First-principles data

- MgTiN2 (R-3m): r²SCAN net moment 0.00 μB per atom
- BaMg2Sb2 (P-3m1), (01-11) surface: r2SCAN+rVV10 ionization potential 3.93 eV
- CsSr2Pb3F11 (Cm), element: F, temperature: 800, vacancies: 0: PET-MAD corrected by r2SCAN, by classical dynamics log10 of F's tracer diffusion coefficient (or its upper limit) at 800 K in the perfect crystal, in dynamics under a potential corrected by DFT -4.98 cm²/s, log ionic conductivity of F (or its upper limit) at 800 K in the perfect crystal 0.18 log₁₀ of S/cm, activation energy of F's diffusion in the perfect crystal, in dynamics under a potential corrected by DFT 0.30 eV
- WSe2: monolayer WSe2 with 2 O and 1 H added, and 1 Se removed, structure fa8547: PBEsol energy from the start -2.86 eV
- Sn5Ni3K (P6/mmm): PBE computed band gap 0.00 eV
- BaSnB2O6 (R-3): HSE06 computed least direct gap 6.00 eV
- TaO5As (Pnma): DD-r2SCANH with spin-orbit coupling excess of the least direct gap over the band gap by DD-r2SCANH 0.00 eV
- Ti2Tl2O7 (Fd-3m): r²SCAN net moment 0.00 μB per atom
- CdTl2Cl4 (Cmce): r2SCAN+rVV10 net moment 0.00 μB per atom
- GaMgPr (P-62m): r²SCAN volume 24.6 Å³ per atom [expt.: volume 24.39 Å³/atom (diffraction)]
- rhombohedral GeTe: r2SCAN+D4 net moment 0.00 μB per atom
- (102)-oriented PtRhGe surface (Pnma): r²SCAN surface energy 1.60 J/m²
- CoIr3 (Pm-3m): r²SCAN largest atomic moment 2.04 μB, magnetisation 0.00 T, size of the spin polarisation at Fermi level 0.0 %, lead of parallel spins over the best other order -56 meV per magnetic atom
- Os2Be (I4/mcm): PBE energy of formation -0.04 eV per atom
- (110)-oriented NiU2C2 surface (I4/mmm): RPBE adsorption energy of N by RPBE -1.25 eV
- SnS:Na ([Na] = 10^20.2 cm⁻³, growth temperature 600 °C, anion share 0.7): HSE (33% exact exchange) acceptor level 0.00140 eV